Computed values

crystal, space group, system, functional, remark, result, experiment
(100)-oriented tetragonal SrAg2As2 surface, #129, film 8.8 angstroms in thickness, GGA-PBEsol, -, mean nearest-neighbour (NN) spacing 2.737 Å; z_max − z_min of the slab's atomic positions 6.897 Å; shortest interatomic distance d_min 2.584 Å, -
(110)-oriented 3C-carborundum surface, #216, "7.8 Å slab, dangling bonds saturated with H", MS2, -, ionization energy 5.35 eV, -
tetragonal RbHg4As3, #123, -, GGA-PBE, -, formation energy from the elements -0.01 eV atom⁻¹, -
Hf3S5Se, Cm, "sheet, 1 layer", PBE+D3(BJ), -, formation energy from the elements -1.54 eV atom⁻¹, -
LiPN2, I-42d, -, HSEsol, -, calculated widest band gap in the vicinity of the Fermi level 5.016 eV; calculated HOMO-LUMO gap 5.016 eV, -
(100)-oriented orthorhombic Li2Sr2CTe surface, #31, film 8.2 angstroms in thickness, PBE+D3(BJ), doubtful: it includes the strain energy of another functional's geometry, E_surf 0.65 J m⁻², -
B20 chromium monosilicide, -, -, r²SCAN, doubtful: it includes the strain energy of another functional's geometry, formation energy from the elements -0.10 eV atom⁻¹, "formation enthalpy -53.3 kJ/mol (298 K, Knudsen effusion mass spectrometry)"
cubic titanium(IV) telluride (TiTe2), #227, "(001)-oriented surface, film 5.4 angstroms in thickness", GGA-PBE, -, work function Φ 4.75 eV, "TiTe2 (1T-CdI2 type, P-3m1): work function 5.5 eV ((001) face, very-low-energy electron diffraction)"
PdNiSn2, Pmn21, "(100) surface, 7.7 Å film", GGA-PBEsol, -, calculated energy gap 0.00 eV, -
ScGaAlN3, P3m1, -, GGA-PBE, -, calculated widest band gap in the vicinity of the Fermi level 1.348 eV; calculated HOMO-LUMO gap 1.348 eV, -
cubic Nb4Co4Sn3Pb, #215, "tin-site bismuth, 1-in-6 replacement", GGA-PBEsol, -, ΔE_sub 1.35 eV, -
(111)-oriented L12 MnPt3 surface, -, film 9.1 angstroms in thickness, GGA-PBE, -, mean nearest-neighbour (NN) spacing 2.736 Å; z_max − z_min of the slab's atomic positions 6.849 Å; shortest interatomic distance d_min 2.714 Å, -